At the PBEsol level, Mo2Co [I4/mcm] (remark: doubtful) shows an ωp (basal plane) of 3.992 eV. According to PBE, CuCo2 [P-3m1, trigonal] has an ωp (basal plane) of 6.486 eV, an intraband plasma frequency ωp (E ∥ c) of 5.831 eV, an orientationally averaged ρλ figure of merit of 7.734 10⁻¹⁶ Ω m², a ρ0λ within the basal plane of 6.990 10⁻¹⁶ Ω m², a ρ × λ parallel to the c axis of 9.825 10⁻¹⁶ Ω m² and a Poisson's ratio (Voigt–Reuss–Hill average) of 0.299. Experimentally, NbN (Fm-3m) has a plasma energy of 7.17 eV (film, 295 K, Drude-Lorentz fit to published optical spectra). According to PBEsol, WC-type NbN (6 GPa) (remark: doubtful) has an ωp (basal plane) of 1.862 eV and an intraband plasma frequency ωp (E ∥ c) of 1.490 eV. According to PBEsol, 6R-CaSi2 (initialized in form 2 of R-3m) (remark: doubtful) has an ωp (basal plane) of 3.189 eV. According to PBEsol, Sn2SrSi2 [P-3m1, trigonal] (remark: doubtful) has an ωp (basal plane) of 4.659 eV, an intraband plasma frequency ωp (E ∥ c) of 2.351 eV and a ρ × λ parallel to the c axis of 59.78 10⁻¹⁶ Ω m². At the PBEsol level, SrAl2Si2 [P-3m1] (remark: doubtful) shows an ωp (basal plane) of 2.370 eV.